Formula & Symmetry & System & Method & Remark & Result & experimental value \\
\hline
NaSrSc$_{2}$Zn$_{6}$ & R3m, rhombohedral & - & r2SCAN+rVV10 & - & calculated energy band gap 0.0 eV & - \\
RuOs$_{3}$ & P6$_{3}$/mmc, hexagonal & - & r2SCAN & - & crystal density 20.10 g cm⁻³; energy relative to the most stable decomposition products 0 meV per atom; cohesive energy E$_{c}$ 7.61 eV per atom; Fermi-level density of states 0.61 per eV per atom & - \\
Zr$_{2}$S & Pnma, orthorhombic & (410) surface & r2SCAN+rVV10 & - & workfunction 3.5 eV & - \\
Mg$_{7}$Pt$_{23}$Au$_{4}$ & Cmmm, orthorhombic & - & r2SCAN & - & bulk modulus K 201 GPa & - \\
Ca$_{3}$GaO & Pm$\bar{3}$m, cubic & - & r2SCAN & - & maximum on-site magnetic moment 0.22 μB; saturation magnetisation μ_0M_s 0.00 T; abs((N_↑ − N_↓)/(N_↑ + N_↓)) at E$_{F}$ 0.00 %; energy of the lowest non-ferromagnetic order relative to the ferromagnetic state -12 meV per magnetic atom & - \\
Al$_{16}$Sb$_{19}$ & R3, rhombohedral & (0001) surface & r2SCAN+rVV10 & may be polar & surface energy per unit area 0.9 J m⁻² & - \\
orthorhombic SnS & Pnma, orthorhombic & - & HSE06 & - & calculated minimum direct band gap 1.48 eV; calculated E$_{gap}$ with SO coupling 1.16 eV & smallest direct gap 1.29 eV (orthorhombic layered Pmcn, 300 K, polarised photoluminescence), band gap 1.16 eV (orthorhombic (GeS-type, Pnma), single crystal, 20 K, x-polarised optical absorption) \\
MgSnO2(OH)2 & C2/m & - & HSE06 & - & calculated energy band gap 4.8 eV & - \\
stannite Cu$_{2}$CdGeSe$_{4}$ & I$\bar{4}$2m, tetragonal & - & the study of doping limits (r2SCAN, against HSE06's band edges) & - & n-type Fermi-level limit below E$_{C}$ 0.15 eV; Fermi-level limit for hole doping, measured upward from the top of the valence band 0.11 eV & - \\
CaLa$_{3}$Sb$_{4}$S$_{12}$ & P1, triclinic & - & r2SCAN & - & average volume per atom 25 A^3/atom & - \\
Mg$_{15}$BeS$_{16}$ & I$\bar{4}$3m, cubic & - & r2SCANh & - & crystal density 2.09 g cm⁻³; energy relative to the most stable decomposition products 45 meV per atom & - \\
Ta$_{4}$Ni$_{17}$Te$_{4}$ & P4mm, tetragonal & - & r2SCAN & - & formation energy from the elements -0.3 eV per atom & - \\
BaPtSb & P2$_{1}$3, cubic & (210) surface, slab: large & the study of adsorption in BEEF-vdW (on RPBE's structures) & - & Bayesian error estimate σ for the adsorption energy of hydrogen (BEEF-vdW) 0.08 eV; standard deviation σ$_{BEEF}$ of the binding energy of adsorbed CO 0.24 eV; BEEF-vdW ensemble uncertainty in the adsorption energy difference between H and CO 0.21 eV & - \\
CsMgTaO$_{4}$ & I$\bar{4}$, tetragonal & - & r2SCAN & - & crystal density 4.32 g cm⁻³; energy relative to the most stable decomposition products 57 meV per atom; cohesive energy E$_{c}$ 5.93 eV per atom & - \\
Ag$_{23}$Hg(AsO$_{4}$)$_{7}$(SO$_{4}$) & C2, monoclinic & - & HSE06 & - & formation energy from the elements -0.7 eV per atom & - \\
(N2O)(SO2F2)2 & P1 & (1-10) surface & r2SCAN+rVV10 & - & surface energy per unit area 0.1 J m⁻² & - \\